DFT-HSE06 predicts that HgZnSe2 in Pmc21 (remark: without LO-TO splitting) has a maximum zone-center phonon frequency (no LO-TO splitting) of 211 cm⁻¹.

DFT-r2SCAN predicts that SrMg3SnN4 in Cm (+1.5% equibiaxial strain in (001)) (remark: without LO-TO splitting) has a maximum zone-center phonon frequency (no LO-TO splitting) of 713 cm⁻¹.

DFT-PBEsol gives CaNiF6 in R-3 (+4.5% strain applied along the [1-100] axis) (remark: without LO-TO splitting) a maximum zone-center phonon frequency (no LO-TO splitting) of 625 cm⁻¹.

DFT-PBEsol predicts that Sr2Cu3Ge in R-3m (remark: without LO-TO splitting) has a maximum zone-center phonon frequency (no LO-TO splitting) of 164 cm⁻¹.

HSEsol predicts that CaIn3 in Pm-3m (remark: without LO-TO splitting) has a maximum zone-center phonon frequency (no LO-TO splitting) of 191 cm⁻¹.

DFT-PBEsol predicts that AlZn3 in R-3m (-1.5% biaxial strain in the (0001) plane) (remark: without LO-TO splitting) has a maximum zone-center phonon frequency (no LO-TO splitting) of 245 cm⁻¹.

rev-vdW-DF2 gives W2NiAl3 in R-3m (remark: without LO-TO splitting) a maximum zone-center phonon frequency (no LO-TO splitting) of 591 cm⁻¹.

PET-OMat-S (machine-learned potential) gives Ni7Ge in Fm-3m (remark: without LO-TO splitting) a maximum zone-center phonon frequency (no LO-TO splitting) of 300 cm⁻¹.

DFT-PBEsol gives Pb3SnS4 in Amm2 (remark: without LO-TO splitting) a maximum zone-center phonon frequency (no LO-TO splitting) of 249 cm⁻¹.

PET-MAD-S 1.6 (machine-learned potential) gives CdHgSTe in Pmm2 (+0.8% equibiaxial strain in (001)) (remark: without LO-TO splitting) a maximum zone-center phonon frequency (no LO-TO splitting) of 251 cm⁻¹.

DFT-r2SCAN predicts that CsRbK2I4 in P2/m (at 2 GPa) (remark: without LO-TO splitting) has a maximum zone-center phonon frequency (no LO-TO splitting) of 142 cm⁻¹.

BEEF-vdW gives Rb2TlKH4 in Cmmm (remark: without LO-TO splitting) a maximum zone-center phonon frequency (no LO-TO splitting) of 764 cm⁻¹.

HSE03 gives YGe2 in I4/mmm (remark: without LO-TO splitting) a maximum zone-center phonon frequency (no LO-TO splitting) of 295 cm⁻¹.

DFT-r2SCAN gives InGa3Al4N8 in R3m (remark: without LO-TO splitting) a maximum zone-center phonon frequency (no LO-TO splitting) of 862 cm⁻¹.

PET-OMAD-S (machine-learned potential) predicts that HgPb3Se3Te in R3m (at 2 gigapascals) (remark: without LO-TO splitting) has a maximum zone-center phonon frequency (no LO-TO splitting) of 152 cm⁻¹.

SevenNet-0 (machine-learned potential) predicts that Ca2Zn3SSe4 in R3m (remark: without LO-TO splitting) has a maximum zone-center phonon frequency (no LO-TO splitting) of 276 cm⁻¹.

r2SCAN+D4 gives AgAlSiS4 in I-4 (+1% biaxial strain in (001), no Poisson relaxation) (remark: without LO-TO splitting) a maximum zone-center phonon frequency (no LO-TO splitting) of 524 cm⁻¹.

AM05 gives Ti2Ag in I4/mmm (-1.5% strain applied along the [001] axis) (remark: without LO-TO splitting) a maximum zone-center phonon frequency (no LO-TO splitting) of 300 cm⁻¹.

PET-MAD-S 1.6 (machine-learned potential) gives AlB3P4 in R3m (remark: without LO-TO splitting) a maximum zone-center phonon frequency (no LO-TO splitting) of 775 cm⁻¹.

DFT-PBEsol predicts that Rb2SiH6 in Fm-3m (lattice fixed to that of Cs2SiH6) (remark: without LO-TO splitting) has a maximum zone-center phonon frequency (no LO-TO splitting) of 1719 cm⁻¹. Experiment gives unstrained Rb2SiH6 (Fm-3m) a highest zone-centre phonon of 1742 cm⁻¹ (powder, Raman).

DFT-r2SCAN predicts that 3C-SiC in F-43m (remark: without LO-TO splitting) has a maximum zone-center phonon frequency (no LO-TO splitting) of 798 cm⁻¹. As measured, it has a highest zone-centre phonon of 797.5 cm⁻¹ (3C (zinc blende), 292 K, FTIR reflectance).

WC predicts that L12 Ag3In (-0.5% strain applied along the [111] axis) (remark: doubtful: the k-mesh, or the interpolation on it, may be too coarse; without LO-TO splitting) has a maximum zone-center phonon frequency (no LO-TO splitting) of 166 cm⁻¹.

DFT-PBEsol predicts that GeSi3 in I-42d (-1.5% strain applied along the [100] axis) (remark: without LO-TO splitting) has a maximum zone-center phonon frequency (no LO-TO splitting) of 497 cm⁻¹. Measurements on Si0.75Ge0.25 (diamond-type random alloy, Fd-3m) find a highest zone-centre phonon of 502 cm⁻¹ (film, 300 K, Raman scattering).

DFT-HSE06 gives NbAg4 in I4/m (remark: without LO-TO splitting) a maximum zone-center phonon frequency (no LO-TO splitting) of 179 cm⁻¹.

PET-OMAD-S (machine-learned potential) gives CaAg in Cmcm (lattice fixed to that of YAg) (remark: without LO-TO splitting) a maximum zone-center phonon frequency (no LO-TO splitting) of 209 cm⁻¹.

DFT-r2SCAN gives rubidium hexachlorotitanate in P-3m1 (remark: without LO-TO splitting) a maximum zone-center phonon frequency (no LO-TO splitting) of 324 cm⁻¹.

Stillinger-Weber (force field) predicts that Hg4ZnS5 in I-4m2 (remark: without LO-TO splitting) has a maximum zone-center phonon frequency (no LO-TO splitting) of 430 cm⁻¹.

DFT-PBEsol gives NaTaN2 in R-3m (at 2.5 gigapascals) (remark: without LO-TO splitting) a maximum zone-center phonon frequency (no LO-TO splitting) of 673 cm⁻¹.

HSE03 gives Sc6SiGeC2 in Fm-3m (+1.6% biaxial strain in the (001) plane) (remark: without LO-TO splitting) a maximum zone-center phonon frequency (no LO-TO splitting) of 609 cm⁻¹.

HISS gives B4 zinc oxide (+0.5% strain applied along the [1-100] axis) (remark: without LO-TO splitting) a maximum zone-center phonon frequency (no LO-TO splitting) of 575 cm⁻¹. When unstrained ZnO (P63mc) is measured, the highest zone-centre phonon is 551.7 cm⁻¹ (single crystal, 10 K, inelastic neutron scattering).

HISS predicts that MgBiO3 in R-3 (-2% biaxial strain in the (10-10) plane) (remark: without LO-TO splitting) has a maximum zone-center phonon frequency (no LO-TO splitting) of 696 cm⁻¹.

SevenNet-0 (machine-learned potential) gives Ag2NaAsSe4 in I-4 (remark: without LO-TO splitting) a maximum zone-center phonon frequency (no LO-TO splitting) of 240 cm⁻¹.